DFT results

At the DFT-r2SCAN level, calcite-type scandium borate (R-3c, no. 167) shows a mean electronic relative permittivity of 3.626, a long-wavelength refractive index (mean over directions) of 1.904 and a birefringence (extraordinary less ordinary index) of -0.083. Measurements on it find a refractive index of 1.78 (at 589 nm, least principal value, handbook value in mineralogists' notation).